Task: estimate the MACE-MPA-0 (machine-learned potential) result for HfAuB4 (space group P6/mmm).
Answer: mean atomic volume 10.2 Å³ per atom

Q: What does r²SCAN give for CaO6Br2 (space group C2/c)?
A: The mean atomic volume is 15.1 Å³ per atom.

Task: estimate the BEEF-vdW result for Ti4NiGaN2 (space group P-6m2).
Answer: mean atomic volume 12.6 Å³ per atom

Task: estimate the PET-OMat-S (machine-learned potential) result for Mn4Pt2CuAg (space group C222).
Answer: mean atomic volume 14.9 Å³ per atom

Q: What does r²SCAN give for Cs2Cu2ZrTe4 (space group P1)?
A: The mean atomic volume is 35.9 Å³ per atom.

Q: What does HSE06 give for scheelite-type ScVO4 (space group I41/a)?
A: The mean atomic volume is 10.4 Å³ per atom.
In the lab, ScVO4 (I41/amd) shows a volume of 11.79 Å³/atom (296 K, diffraction).

Q: What does r²SCAN give for HgIn4As4S (space group R3m)?
A: The mean atomic volume is 28.1 Å³ per atom.

Q: What does PBEsol give for beta-NbPt3 (-3.6% biaxial strain in the (010) plane)?
A: The mean atomic volume is 14.8 Å³ per atom.
Measurements on unstrained NbPt3 (P21/m) find a volume of 15.35 Å³/atom (diffraction).

Q: What does EAM (force field) give for WAg (space group Pm-3m) (at 9 GPa)?
A: The mean atomic volume is 16.0 Å³ per atom.

Q: What does r²SCAN give for IrB2 (space group Pmmn) (at 20 GPa)?
A: The mean atomic volume is 9.0 Å³ per atom.

Q: What does PBEsol give for CaNi2AlGa (space group I-4m2)?
A: The mean atomic volume is 16.2 Å³ per atom.

Task: estimate the PBEsol result for Cs2ScI5 (space group P4/mmm) (-1.5% uniaxial strain along [001]).
Answer: mean atomic volume 47.3 Å³ per atom